DFT results

formula, space group, system, functional, remark, theoretical bandgap [eV], experiment
BiSnIn, -, "thin film exposing the (100) face, about 9 Å thick", HSE06 hybrid DFT, -, 0.00, -
Fe4Ni5, I4/mmm, "(100) surface, 11.3 Å film", HSE06 hybrid DFT, -, 0.00, -
In2GaAlTe4, C2, "(100) surface, 10.5 Å film", HISS, "doubtful: the cells may differ in a second way, such as a distortion that only some of them made, so their differences needn't come from the stated change", 0.75, -
Sr3NBi (11-20) surface, P63/mmc, 7.2 Å film, HSE06 hybrid DFT, -, 0.16, "Sr3NBi (Pm-3m): optical gap = 0.89 eV (at an unstated temperature, by diffuse reflectance, on a powder)"
TaMgGe (001) surface, P4/nmm, 14.0 Å film, HSE12s, -, 0.00, -
AlW2V3 (101) surface, P4/mmm, 11.7 Å film, r²SCAN+D3(BJ), -, 0.00, -
V (001) surface, Pm-3n, 6.5 Å film, HSE06 hybrid DFT, -, 0.00, "bulk V (Im-3m): band gap = 0 eV (a metal, no gap)"
In2AuYb (001) surface, Cmcm, 11.3 Å film, r2SCAN meta-GGA, 4f levels left out, 0.00, -
ordered Ga0.5Al0.5N (010) surface, Pna21, 9.4 Å film, HSE06 hybrid DFT, -, 3.73, -
Pt3LaSb, I4mm, -, r²SCAN+D3(BJ), -, 0.00, -
Cd6K3Rb3As5P, P31m, -, LAK, -, 0.45, -
RbLaS2, R-3m, "(11-20) surface, 8.5 Å film", HSE06 hybrid DFT, -, 3.48, "RbLaS2 (R-3m): band gap = 3.84 eV (doped, band edge in photoluminescence excitation)"
Zn2Cu4Ca, I4/mmm, -, GGA-PBEsol, -, 0.00, -
WMnGa2O8, Cmmm, -, HSE06 hybrid DFT, -, 1.89, -
Zn3CdSe2Te2 (11-20) surface, P3m1, 8.4 Å film, HSE06 hybrid DFT, -, 2.54, -
ReMoS4, Pm, -, HSEsol, -, 0.74, -
AlCu2Ca (11-20) surface, R3m, 6.3 Å film, rev-vdW-DF2, -, 0.00, -
Mg6MnGa2, -, "(10-10) film, about 14 Å thick (on the ordered crystal's own axes), with Sn for the outermost Ga", HSE12s, -, 0.00, -
NiCr4V5 (110) surface, P4/mmm, 4.1 Å film, HSE06 hybrid DFT, -, 0.00, -
Rh3MnSc2 (010) surface, Cmmm, 13.1 Å film, HSEsol, -, 0.00, -
Ga6PAs5 (100) surface, C2, 17.9 Å film, HSE06 hybrid DFT, -, 1.52, -
SnRh2Fe (100) surface, I4/mmm, 6.1 Å film, HSE06 hybrid DFT, -, 0.00, -
NiPt3, -, "thin film exposing the (100) face, about 8 Å thick, with Co for the outermost Ni", HSE06 hybrid DFT, -, 0.00, -
In5NP3As (010) surface, Cm, 4.0 Å film, HSE06 hybrid DFT, -, 2.49, -